When beta-HgS (F-43m) is calculated with PBE, the volume per atom is 27.0 Å3/atom. As measured, it has a volume of 25.05 Å³/atom (diffraction). We ran PBEsol on Ruddlesden-Popper Ba$_{2}$SnO$_{4}$ (I4/mmm) (+0.8% strain applied along the [001] axis) and found that its volume per atom is 16.3 Å3/atom. Experiment gives unstrained Ba2SnO4 (I4/mmm) a volume of 16.17 Å³/atom (diffraction). When zinc blende BP is calculated with PBEsol, the volume per atom is 11.6 Å3/atom. Experimentally, it has a volume of 11.68 Å³/atom (diffraction). We ran PBEsol on MoP (P$\bar{6}$m2) (+1.5% equibiaxial strain in (10$\bar{1}$0)) and found that its volume per atom is 14.4 Å3/atom. In experiments on unstrained MoP (P-6m2), the volume is 14.35 Å³/atom (diffraction).